First-principles data

cubic MgIrSb (F-43m); r²SCAN; elastic modulus c11 172 GPa; elastic modulus c12 96.8 GPa; elastic modulus c44 42.4 GPa
monoclinic Ru2O5 (C2/c); r²SCAN; elastic modulus c11 380 GPa; elastic modulus c12 100 GPa; elastic modulus c13 80.0 GPa; elastic modulus c22 266 GPa; elastic modulus c23 136 GPa; elastic modulus c33 264 GPa
2H-MoSe2; r²SCAN+rVV10; elastic modulus c11 182 GPa; elastic modulus c12 47.8 GPa; elastic modulus c13 14.6 GPa; elastic modulus c33 37.8 GPa; elastic modulus c44 8.4 GPa; vs observed: C11 = 191 GPa (single crystal, micro-Brillouin light scattering), C12 = 49 GPa (single crystal, micro-Brillouin light scattering), C33 = 54.9 GPa (femtosecond pump-probe), C44 = 17.75 GPa (Raman spectroscopy)
BiSb3Te6 (R3m); r²SCAN+rVV10; elastic modulus c11 75.1 GPa; elastic modulus c12 19.1 GPa; elastic modulus c13 18.6 GPa; elastic modulus c33 33.1 GPa; elastic modulus c44 20.8 GPa; elastic modulus c14 10.7 GPa
tetragonal Co2MnSi (P4/mmm); r²SCAN; elastic modulus c11 421 GPa; elastic modulus c12 93.1 GPa; elastic modulus c13 184 GPa; elastic modulus c33 321 GPa; elastic modulus c44 178 GPa; elastic modulus c66 88.9 GPa
CaCoIr (Imma); r²SCAN; elastic modulus c11 170 GPa; elastic modulus c12 77.9 GPa; elastic modulus c13 82.6 GPa; elastic modulus c22 235 GPa; elastic modulus c23 101 GPa; elastic modulus c33 183 GPa
triclinic BaIrO5 (P-1); r²SCAN; elastic modulus c44 38.1 GPa; elastic modulus c55 28.0 GPa; elastic modulus c66 33.5 GPa; elastic modulus c14 -1.1 GPa; elastic modulus c15 1.8 GPa; elastic modulus c16 0.0 GPa
CsCl-type TmIn; r²SCAN; elastic modulus c11 71.5 GPa; elastic modulus c12 60.3 GPa; elastic modulus c44 51.5 GPa
monoclinic Ba2GaSe4 (P21/c); r²SCAN+rVV10; elastic modulus c44 13.4 GPa; elastic modulus c55 14.5 GPa; elastic modulus c66 19.6 GPa; elastic modulus c15 -7.1 GPa; elastic modulus c25 -1.8 GPa; elastic modulus c35 5.5 GPa
monoclinic LaYMo2Si2C (Cm); r²SCAN; elastic modulus c11 238 GPa; elastic modulus c12 118 GPa; elastic modulus c13 74.4 GPa; elastic modulus c22 180 GPa; elastic modulus c23 85.9 GPa; elastic modulus c33 217 GPa
triclinic Y6CrSi2S14 (P1); r²SCAN; elastic modulus c24 0.8 GPa; elastic modulus c25 2.8 GPa; elastic modulus c26 -2.0 GPa; elastic modulus c34 0.3 GPa; elastic modulus c35 -1.4 GPa; elastic modulus c36 1.3 GPa
ZrPd5Sn (P4/mmm); r²SCAN; elastic modulus c11 209 GPa; elastic modulus c12 119 GPa; elastic modulus c13 136 GPa; elastic modulus c33 187 GPa; elastic modulus c44 76.8 GPa; elastic modulus c66 70.7 GPa